First-principles data

LDA predicts that TiCu2Al (Fm-3m) (+2% biaxial strain in the (110) plane) has a mean density of states in a window of roughly ±0.2 eV centred on EF of 0.430 states/eV per atom, a mean magnitude of the group velocity on the Fermi surface of 4.864 10⁵ m/s, a strain-induced change in total energy of 9.241 meV per atom and a mean biaxial stress (tension positive) of 5.618 GPa.
r²SCAN+D3(BJ)-ATM+SOC predicts that WPtAg (P4/nmm) has a ΔHf of -0.10 eV atom⁻¹.
HISS+SOC predicts that ZrIrGe (P-6m2) has a mean density of states in a window of roughly ±0.2 eV centred on EF of 0.528 states/eV per atom and a mean magnitude of the group velocity on the Fermi surface of 4.922 10⁵ m/s.
r²SCAN+rVV10 predicts that HfTiSe2Te2 (P3m1) (+1% biaxial strain in the (0001) plane) has a unit cell dimension a of 3.805 angstrom, a c lattice constant of 12.88 angstrom, a theoretical density of 6.577 g/cm^3, a mean nearest-neighbour distance of 2.688 angstrom, a shortest Te–neighbor distance in the first coordination shell of 2.817 angstrom and a longest Te–X distance (X = first-shell neighbor) of 2.875 angstrom.
r²SCAN predicts that InGa2AsSb2 (P3m1) has a unit cell dimension a of 4.333 angstrom, a c lattice constant of 10.67 angstrom, a theoretical density of 5.482 g/cm^3, a mean nearest-neighbour distance of 2.628 angstrom, a shortest Ga–neighbor distance in the first coordination shell of 2.599 angstrom and a longest Ga–X distance (X = first-shell neighbor) of 2.665 angstrom.
GGA-PBEsol gives Hf2ZrTi3N6 (C2/m) (remark: doubtful: it relaxed to a cell whose proportions differ from the given one's by over 8%) a ΔHf of -1.88 eV atom⁻¹.
GGA-PBEsol gives YLuO3 (Pnma) (+4.5% biaxial strain in the (001) plane) (remark: without LO-TO splitting) a highest-frequency Γ mode without LO–TO splitting of 613 cm⁻¹.
rev-vdW-DF2 predicts that SnPbYI7 (Cm) has a computed band-gap energy of 1.80 eV.
r²SCAN+SOC predicts that Mg2Cd4Se5Te (P3m1) has a directional harmonic mean hole mass ⟨1/mh*⟩⁻¹ of 0.317 m0.
r²SCAN predicts that BeZnSn2As4 (I-4) has a volume per atom of 23.7 Å³ per atom.
PET-OMAD-S (machine-learned potential) predicts that ruthenium monoboride (P6_3/mmc) has a compression modulus of 299 GPa. As measured, RuB (P-6m2) has a bulk modulus of 261 GPa (powder).
GGA-PBEsol gives LiScSSe (P3m1) a lowest optical phonon frequency at Γ (imaginary shown as negative) of 128.4 cm⁻¹.
GGA-PBEsol gives zirconium disulphide (C2/m) a volume per atom of 22.1 Å³ per atom.
GGA-PBEsol gives In4NPSbAs (I-4) a G_VRH of 28.84 GPa, a Hill Young's modulus EH of 75.71 GPa, an elastic stiffness coefficient c11 of 94.13 GPa, an elastic stiffness coefficient c12 of 54.58 GPa, an elastic stiffness coefficient c13 of 55.35 GPa and an elastic stiffness coefficient c33 of 87.23 GPa.
PET-OMat-S (machine-learned potential) predicts that WCoPt (Imm2) (-2% uniaxial strain along [010]) (remark: without LO-TO splitting) has a highest-frequency Γ mode without LO–TO splitting of 214 cm⁻¹.
HSE gives CrAsSiO (P4/nmm) (remark: doubtful: the result may have an error that comes from the set-up or the analysis) a maximum spin magnetic moment on a single atom of 3.223 μB.